Rb2Hg7 (P-3m1): theory against experiment

Lattice constant c: calculated: PBEsol 6.458 Å | lab: 6.577 Å (Rietveld refinement of powder diffraction data)
Lattice constant a: calculated: PBEsol 6.829 Å | lab: 6.843 Å (Rietveld refinement of powder diffraction data)